DFT results

Crystal  Symmetry  Case  observed  Functional  Remark  Result
thorium ruthenium silicide ThRu$_{3}$Si$_{2}$  P6/mmm, hexagonal  +1% biaxial strain parallel to (11$\bar{2}$0)  -  r2SCAN  -  strain component in the direction normal to (11$\bar{2}$0) -0.763 %
Cd6MgSeTe6  Cm  -  -  r2SCAN  -  harmonic mean of the directional hole effective masses 0.249 m0
Ta2NbCN2  Imm2  -  -  PET-OMat-S (machine-learned potential)  -  formation energy -0.9 eV/atom
ordered NbW$_{0.5}$Mo$_{1.5}$  Cmm2, orthorhombic  -3% biaxial strain parallel to (001)  -  r2SCAN  -  DOS near E$_{F}$ (about ±0.2 eV) 0.498 states/eV per atom
MnNiP  P-62m  +2.4% biaxial strain in the (10-10) plane, other dimensions held  -  PBEsol  doubtful  strain energy 16.36 meV/atom
In3GaSe3S  P3m1  +1.6% biaxial strain in the (0001) plane  -  LDA  -  strain energy 3.806 meV/atom; mean in-plane normal stress in the tension-positive convention 1.349 GPa
Hf$_{5}$Nb intermetallic  Pmm2, orthorhombic  -  -  PET-OMAD-S (machine-learned potential)  -  lowest Γ-point phonon frequency excluding acoustic modes (imaginary reported as negative) -87.17 cm-1
β-GaSe  P63/mmc  -0.8% biaxial strain in the (0001) plane  unstrained GaSe (P63/mmc): volume = 24.13 Å³/atom (diffraction)  vdW-DF-cx  -  volume 25 Å^3/atom